Task: estimate the SevenNet-l3i5+D3(BJ) (machine-learned potential) result for InAlS₃ (space group Cm, #8).
Answer: volume 20.7 Å³ per atom

Q: What does SevenNet-l3i5 (machine-learned potential) give for Cs₂HgInBr₆ (space group P4/mmm, #123)?
A: The volume is 37.4 Å³ per atom.

In experiments on NiFe (P4/mmm), the volume is 11.49 Å³/atom (diffraction).
Task: estimate the PBE result for NiFe (space group Pm-3m, #221).
Answer: volume 11.6 Å³ per atom

Q: What does SevenNet-0 (machine-learned potential) give for BaTiO₂S (space group Pm, #6) (uniaxially strained by -1.6% along [010])?
A: The volume is 18.3 Å³ per atom.

Q: What does PBE give for CoNiGeSi (space group Pm) (-1% uniaxial strain along [001])?
A: The volume is 12.8 Å³ per atom.

Task: estimate the r²SCAN result for ordered Zn₀.₂₅Cd₀.₇₅O (space group P-43m, #215) (uniaxially strained by +0.75% along [001]).
Answer: volume 15.2 Å³ per atom

Task: estimate the PBEsol result for KSbO₂S (space group P4mm, #99).
Answer: volume 19.7 Å³ per atom

Q: What does r2SCAN+D4 give for Mg2SbS2 (space group P63/mmc)?
A: The volume is 24.4 Å³ per atom.